Computed values

[r²SCAN+rVV10] VMo2PtSe8 (P2/m): unit-cell edge length a = 5.995 angstrom, cell length b = 3.451 angstrom, c = 12.23 angstrom, mass density = 7.018 g/cm^3, nearest-neighbor distance averaged over all atoms = 2.529 angstrom, conventional-cell β = 90.24 deg
[optPBE-vdW] In3Pt4Ge (I4/mmm): enthalpy of formation = -0.27 eV per atom
[GGA-PBEsol] Sc2Se3 (Fddd), +3% uniaxial strain parallel to [001]: computed band gap = 0.32 eV; vs expt.: unstrained Sc2Se3 (Fddd): band gap 2.13 eV
[HSE06+BSE] SiC2N4 (Pn-3m), +1% biaxial strain in the (001) plane: binding energy of the lowest zero-momentum exciton = 2.049 eV, energy of the first bright exciton = 4.233 eV, real part of the complex refractive index at 589 nm with excitonic effects = 1.736
[mBEEF] LaZn4Ga2 (Cmmm): average DOS within approximately ±0.2 eV of the Fermi level = 0.320 states/eV per atom
[MACE-MPA-0 (machine-learned potential)] Pd7Fe2 (P-31m): volume = 14.9 A^3/atom
[PBEsol+DMFT] Cu2AlCo3 (Amm2): computed band gap = 0.00 eV
[r²SCAN] RuV10 (C2/m), biaxially strained by +1% in the (001) plane: unit-cell edge length a = 12.34 angstrom, cell length b = 4.281 angstrom, c = 6.382 angstrom, mass density = 6.947 g/cm^3, nearest-neighbor distance averaged over all atoms = 2.507 angstrom, shortest V–X distance (X in the first shell) = 2.458 angstrom
[BLYP] CoN2 (Pnnm): average DOS within approximately ±0.4 eV of the Fermi level = 0.427 states/eV per atom, spin polarisation in the vicinity of the Fermi level = -16.67 %, max. atomic spin moment m_s = 0.465 μB
[GGA-PBEsol] tetragonal Ti3Bi4O12: volume = 12.4 A^3/atom; vs expt.: Ti3Bi4O12 (Fmmm): volume 12.97 Å³/atom (diffraction)
[DFT-LDA] SnZn3Co4 (I4/mmm), in the unit cell of Rh4Zn3Sn: average DOS within approximately ±0.2 eV of the Fermi level = 0.884 states/eV per atom
[MACE-MPA-0 (machine-learned potential)] Pd2Au2Sn (P3m1): enthalpy of formation = -0.22 eV per atom
[r²SCAN+SOC] Al5W (R32), biaxially strained by +2% in the (10-10) plane: average DOS within approximately ±0.2 eV of the Fermi level = 0.264 states/eV per atom, elastic strain energy = 11.39 meV/atom, mean in-plane stress σ_∥ (positive = tensile) = 5.896 GPa
[TASK] CaSrO4 (C2/m), at 12 GPa: computed band gap = 4.39 eV
[vdW-DF2] Ge3PbC4 (Pm): computed band gap = 0.00 eV
[mBEEF] InMgB4 (P6/mmm): enthalpy of formation = 0.21 eV per atom